PBEsol gives MoGa in I4_1/amd, #141 a cell volume per atom of 15 Å3/atom. HSE06 gives BaSiO3 in R-3m (+1.5% biaxial strain in the (0001) plane) an electron effective mass m* of 0.39 m₀. PBEsol gives Ce2NOCl in P3m1 (P3m1 order with 100% unlike pairs) a DOS near EF (about ±0.4 eV) of 2.411 states/eV per atom, a degree of spin polarisation around EF of 72.73 % and a maximum site-projected spin moment of 0.787 Bohr magnetons. DD-r2SCANH gives AgCNO in Pnnm, #58 a theoretical band gap Eg of 4.9 eV. BLYP predicts that η2-AlCu in C2/m (+1.5% biaxial strain in the (001) plane) has a cell volume per atom of 15 Å3/atom. In the lab, unstrained AlCu (C2/m) shows a volume of 14.03 Å³/atom (diffraction). PBEsol predicts that In2PbFeCl6 in R-3, #148 ([11-20] axis strained uniaxially by -0.8%) has a cell volume per atom of 27 Å3/atom. PET-MAD-S 1.6 (machine-learned potential) gives WMo5N3 in P3m1 (+2% biaxial strain in the (0001) plane) a total energy per atom referenced to zero strain of 12.45 meV/atom and a mean in-plane stress σ∥ (positive = tensile) of 8.317 GPa. PBEsol gives ErCuO3 in R-3c, #167 (remark: not the ground state) a DOS near EF (about ±0.2 eV) of 0.613 states/eV per atom, a degree of spin polarisation around EF of -60.84 % and a maximum site-projected spin moment of 2.822 Bohr magnetons. r2SCAN predicts that SnGe2SeTe2 in Cm, #8 ([010] axis strained uniaxially by -0.75%) has a cell parameter a of 18.67 Å, a b-axis lattice constant of 4.172 Å, a cell length c of 4.419 Å, a mass density of 5.846 g/cm3, a nearest-neighbor distance averaged over all atoms of 2.743 Å and a shortest Ge–X distance (X in the first shell) of 2.629 Å. r2SCAN+SOC predicts that NaAgI6 in P-1, #2 has an electron effective mass m* of 1.00 m₀. GW (G0W0 from r2SCAN) gives S in Pnnm (+1.6% biaxial strain in the (010) plane) a theoretical minimum direct band gap of 3.902 eV. optB88-vdW gives GaAl4BP6 in Cm (+2% uniaxial strain along [010]) a theoretical band gap Eg of 1.1 eV. SCAN gives Pt2Si3 in P-3m1 a DOS near EF (about ±0.2 eV) of 0.412 states/eV per atom. AM05 predicts that NiPt3Si8 in Pm-3m (+2.4% biaxial strain in the (110) plane, other dimensions held) has a DOS near EF (about ±0.4 eV) of 0.341 states/eV per atom and a mean in-plane stress σ∥ (positive = tensile) of 7.491 GPa. SevenNet-0 (machine-learned potential) gives RuCo2NiAl4 in P4/mmm a formation energy per atom of -0.7 eV/atom. vdW-DF2 predicts that Pt2Co3Ni2Al7 in P2/m, #10 (sheared by +3% between the [010] and [100] axes) has a DOS near EF (about ±0.4 eV) of 0.501 states/eV per atom, a degree of spin polarisation around EF of -10.88 % and a maximum site-projected spin moment of 0.717 Bohr magnetons. PET-OMat-S (machine-learned potential) gives Gd2Pd6In in P-3m1, #164 ([0001] axis strained uniaxially by +0.75%) a cell volume per atom of 20 Å3/atom. PBEsol gives Sr2PtAuGa12 in I4/mmm a c33 of 116.6 GPa, a c44 of 31.10 GPa, a Poisson's ratio (Hill) of 0.330, an aggregate compressional wave velocity VP of 3.831 km/s, a polycrystalline shear wave velocity of 1.930 km/s and a Debye characteristic temperature from elastic data of 239.7 K. HSE06 gives Na2GeMoN4 in I-4 a Debye characteristic temperature from elastic data of 459.9 K. r2SCAN gives C3Si5 in Pmm2, #25 a theoretical band gap Eg of 0.0 eV. r2SCAN+D3(BJ) gives C6H5NO3 in P2_1/m, #11 (P = 1 GPa) an electron effective mass m* of 1.87 m₀. r2SCAN-L predicts that Ni3AlSn2 in P4/mmm (at 2.5 GPa) has a R(589 nm) of 54.30 %, a refractive index n (λ = 589 nm) of 2.603, an extinction coefficient at 589 nm of 3.131, a refractive index n (λ = 193 nm) of 1.191 and an extinction coefficient at 193 nm of 2.646. HLE16 gives SrCu2O2 in I4_1/amd, #141 (under biaxial strain of +2% in the (100) plane, other dimensions fixed) a hole effective mass (harmonic mean over directions) of 1.483 m₀. MS0 gives AuNCO in Cmcm, #63 (remark: doubtful: it includes the strain energy of another functional's geometry) a formation energy per atom of 0.5 eV/atom.